First-principles data

Q: What does HISS give for Ru at the Nb position (RuNb) in BaNb$_2$O$_6$ (barium metaniobate) in Pbam, no. 55 (1-in-8 replacement)?
A: The calculated width of the largest electronic gap close to E$_F$ is 3.530 eV, the calculated HOMO-LUMO gap is 3.530 eV, the net spin magnetic moment per cell is 3 μB and the highest spin moment of any atom is 1.814 μB.
Experiment gives undoped BaNb2O6 (C2221) a band gap of 3.84 eV (powder, diffuse reflectance).

Task: estimate the HSEsol result for a neutral missing As atom (VAs) (site 6 of 6) in Al5 As8 Ga3 in Cm, no. 8 (periodic cell with 32 atoms).
Answer: calculated width of the largest electronic gap close to E$_F$ 0.820 eV and calculated HOMO-LUMO gap 0.000 eV

Q: What does r2SCAN+rVV10 give for Fe at the Zn position (FeZn) in Ba2 O3 Zn1 in C2/c, no. 15 (1-in-4 replacement) (remark: doubtful)?
A: The calculated width of the largest electronic gap close to E$_F$ is 1.149 eV.

Task: estimate the optB86b-vdW result for Ag2 Cl6 Pb1 Sn1 in R3, no. 146.
Answer: calculated width of the largest electronic gap close to E$_F$ 2.696 eV and calculated HOMO-LUMO gap 2.696 eV

Q: What does HSEsol+SOC give for As3 Sr2 Zn2 in C2/m, no. 12?
A: The calculated width of the largest electronic gap close to E$_F$ is 0.616 eV and the calculated HOMO-LUMO gap is 0.616 eV.

Task: estimate the r2SCAN0 result for O7 Si2 Ti1 Y1 in C2, no. 5.
Answer: calculated width of the largest electronic gap close to E$_F$ 4.574 eV, calculated HOMO-LUMO gap 4.574 eV and highest spin moment of any atom 0.794 μB

Task: estimate the GW (G₀W₀@r2SCAN) result for a neutral Cd-on-Hg antisite in Cd2HgSeTe2 in Cm (36-atom cell).
Answer: calculated width of the largest electronic gap close to E$_F$ 0.726 eV and calculated HOMO-LUMO gap 0.726 eV

Task: estimate the GGA-PBEsol result for W at the Ga position (WGa) in corundum-type gallia (1-in-16 replacement).
Answer: calculated width of the largest electronic gap close to E$_F$ 2.693 eV and calculated HOMO-LUMO gap 0.000 eV
In experiments on undoped Ga2O3 (α, corundum, R-3c), the band gap is 5.1 eV.

Q: What does LDA give for a neutral missing S atom (VS) in Hg3 S2 Se2 Zn1 in Cmm2, no. 35 (periodic cell with 32 atoms)?
A: The calculated width of the largest electronic gap close to E$_F$ is 0.591 eV and the calculated HOMO-LUMO gap is 0.591 eV.

Task: estimate the M06-SX result for a neutral missing Te atom (VTe) in Ba1 Sr1 Te2 in R$\bar{3}$m, no. 166 (periodic cell with 28 atoms).
Answer: calculated width of the largest electronic gap close to E$_F$ 2.209 eV, net spin magnetic moment per cell 0.000 μB and highest spin moment of any atom 0.000 μB

Q: What does DD-r2SCANH give for Ni at the Ge position (NiGe) in quartz-type germanium oxide (1-in-9 replacement) (remark: doubtful)?
A: The calculated width of the largest electronic gap close to E$_F$ is 2.715 eV.
In experiments on undoped GeO2 (hexagonal, quartz type, P3121), the band gap is 6.6 eV.

Task: estimate the r2SCAN+D3(BJ)-ATM result for As at the S position (AsS) in Cl5 Rb2 S1 Ta1 in I4mm, no. 107 (1-in-4 replacement) (remark: doubtful: the run may have ended in a false, metastable or unconverged electronic or spin state).
Answer: calculated width of the largest electronic gap close to E$_F$ 1.114 eV and calculated HOMO-LUMO gap 0.000 eV

Q: What does HLE16 give for Au substituting for Mg in Ba2MgBi2 in C2/c (1 in 6)?
A: The calculated width of the largest electronic gap close to E$_F$ is 1.126 eV and the calculated HOMO-LUMO gap is 0.000 eV.

Task: estimate the HSE result for Mg at the Ga position (MgGa) (site 3 of 4) in As1 Ga4 In1 P4 in Imm2, no. 44 (1-in-12 replacement).
Answer: calculated width of the largest electronic gap close to E$_F$ 1.815 eV and calculated HOMO-LUMO gap 0.000 eV

Q: What does evGW0@PBEsol give for Sc at the In position (ScIn) (site 1 of 2) in Al5 Ga1 In2 N8 in Cm, no. 8 (1-in-4 replacement)?
A: The calculated width of the largest electronic gap close to E$_F$ is 3.590 eV and the calculated HOMO-LUMO gap is 3.590 eV.

Q: What does DD-RSH-CAM give for Au at the Pt position (AuPt) in N2 O2 Pt1 in R$\bar{3}$m, no. 166 (1-in-7 replacement) (remark: doubtful)?
A: The calculated width of the largest electronic gap close to E$_F$ is 2.208 eV.